In2GaAlSeS5 (space group P1) | PET-OMat-S (machine-learned potential) | shear modulus (Hill average): 25.27 GPa | Young's modulus (Hill average): 68.03 GPa | highest zone-centre vibration of the computed cell: 338.9 cm⁻¹ | energy of mixing from In2GaAlSe6 and In2GaAlS6 in the R3 structure: 6.081 meV/atom | Poisson's ratio (Hill average): 0.346 | longitudinal speed of sound in a polycrystal: 4.904 km/s
LiNbO3-type lithium tantalate (11-20) surface, 10.3-Å-thick slab | GGA-PBEsol | calculated band gap: 3.50 eV; vs expt.: bulk LiTaO3 (R3c): band gap = 4.8 eV (powder, UV-vis diffuse reflectance)